Simulation summary

3R-tungsten disulfide, two-dimensional structure, number of layers: 3; DFT-PBE; calculated VBM–CBM gap: 1.1 eV [measured: WS2 (3-layer polytype, R3m): optical gap 1.7 eV (nanostructure, 2 layers, photoluminescence)]
hafnium oxide, (100)-oriented slab, around 9 angstroms thick, outermost hafnium swapped out for zirconium; DFT-PBEsol; calculated VBM–CBM gap: 3.0 eV
sodium stannate [No. 15]; DFT-HSE06; calculated VBM–CBM gap: 4.3 eV [measured: band gap 4.2 eV (powder, diffuse reflectance at room temperature)]
CsRbTiF6 (cesium rubidium titanium fluoride) [No. 156], (11-20) surface, film 9.1 angstroms in thickness; DFT-PBE; calculated VBM–CBM gap: 4.4 eV
Ru2Ni2Cu intermetallic [No. 12], (001) surface, film 10.8 angstroms in thickness; DFT-PBEsol; calculated VBM–CBM gap: 0.0 eV
hexagonal close-packed zirconium, (0001) surface, film 10.3 angstroms in thickness; revPBE; calculated VBM–CBM gap: 0.0 eV [measured: bulk Zr (P63/mmc): band gap 0 eV (a metal, no gap)]
In4AlAs5 (indium aluminum arsenide) [No. 160]; DFT-PBE; calculated VBM–CBM gap: 0.0 eV
Zn2SnSiN4 [No. 7]; DFT-PBEsol; calculated VBM–CBM gap: 1.4 eV